Calculations on SnSO4 (space group Pnma) with HSE06 hybrid DFT yield a volume per atom of 17.3 Å3/atom.
With r2SCAN meta-GGA, we obtain for LuZrCN (space group R3m) a volume per atom of 13.2 Å3/atom.
Calculations on CsCuIn2S4 (space group I-4m2) with r2SCAN meta-GGA yield a volume per atom of 25.4 Å3/atom.
Calculations on ZrAu2 (space group I4/mmm) with DFT (PBEsol) yield a volume per atom of 18.3 Å3/atom.
With r2SCAN meta-GGA, we obtain for LaNiPH2 (space group P63/mmc) a volume per atom of 12.4 Å3/atom.
Calculations on CdAu2Se4 (space group P-4) with r2SCAN+rVV10 yield a volume per atom of 25.9 Å3/atom.
With r2SCAN+rVV10, we obtain for CdSnF4 (space group Aem2) a volume per atom of 14.4 Å3/atom.
Calculations on Cs2SeBr2Cl4 (space group I4/mmm) with r2SCAN+rVV10 yield a volume per atom of 31.0 Å3/atom.
Calculations on ordered CaGa0.5Al0.5Si (space group P-6m2) with r2SCAN+rVV10 yield a volume per atom of 21.7 Å3/atom.
With DFT (PBE), we obtain for MgGa3 (space group Pm-3m) a volume per atom of 18.8 Å3/atom.
Calculations on IrPd3Pt4P (space group Cmcm) with DFT (PBEsol) yield a volume per atom of 14.5 Å3/atom.
Calculations on BaNbO2N (space group Pmc21) with r2SCAN meta-GGA yield a volume per atom of 14.4 Å3/atom.
With r2SCAN meta-GGA, we obtain for NaNbO3 (space group R3m) a volume per atom of 12.4 Å3/atom. Experiment gives NaNbO3 (Pbcm) a volume of 11.89 Å³/atom (diffraction).
With r2SCAN meta-GGA, we obtain for In2(TeO3)3 (space group Pnma) a volume per atom of 14.6 Å3/atom.
Calculations on Lu2BeZn (space group Fm-3m) with r2SCAN meta-GGA yield a volume per atom of 19.5 Å3/atom.
With r2SCAN meta-GGA, we obtain for Ba5Ga5Sn (space group P-6m2) a volume per atom of 31.4 Å3/atom.
Calculations on NiPdTe2 (space group R3m) with r2SCAN meta-GGA yield a volume per atom of 21.9 Å3/atom.
Calculations on CaNb2O4 (space group Pbcm) with r2SCAN meta-GGA yield a volume per atom of 12.6 Å3/atom. Experimentally, it has a volume of 12.55 Å³/atom (diffraction).
Calculations on ordered K2Mg0.5Zn0.5O2 (space group I222) with r2SCAN meta-GGA yield a volume per atom of 16.7 Å3/atom.
Calculations on Ca5MgP4 (space group Pm) with r2SCAN+rVV10 yield a volume per atom of 25.4 Å3/atom.
Calculations on ScPt2Ga (space group P63/mmc) with r2SCAN meta-GGA yield a volume per atom of 17.1 Å3/atom.
With r2SCAN meta-GGA, we obtain for La2AlO3N (space group I4mm) a volume per atom of 13.0 Å3/atom.
With r2SCAN+rVV10, we obtain for ScI3 (space group R-3) a volume per atom of 37.9 Å3/atom.
Calculations on CaMg4Sb2Te2 (space group R-3m) with rev-vdW-DF2 yield a volume per atom of 27.6 Å3/atom.
With r2SCAN meta-GGA, we obtain for Hf2CoGa8 (space group P4/mmm) a volume per atom of 16.1 Å3/atom.
Calculations on HfAuAl (space group P63mc) with r2SCAN meta-GGA yield a volume per atom of 18.3 Å3/atom.
Calculations on α-LuAlB4 with r2SCAN meta-GGA yield a volume per atom of 9.8 Å3/atom. When it is measured, the volume is 9.88 Å³/atom (299 K, diffraction).
With r2SCAN+rVV10, we obtain for KCu4S3 (space group Cmcm) a volume per atom of 18.1 Å3/atom.
With r2SCAN meta-GGA, we obtain for Fe3RuN (space group Pm-3m) a volume per atom of 11.4 Å3/atom.
With r2SCAN+D4, we obtain for LiBiTe2 (space group Pmn21) a volume per atom of 32.9 Å3/atom.
Calculations on CuNbCl6 (space group P3) with r2SCAN+D4 yield a volume per atom of 24.6 Å3/atom.
With r2SCAN meta-GGA, we obtain for MnFeIr4 (space group P4/mmm) a volume per atom of 13.7 Å3/atom.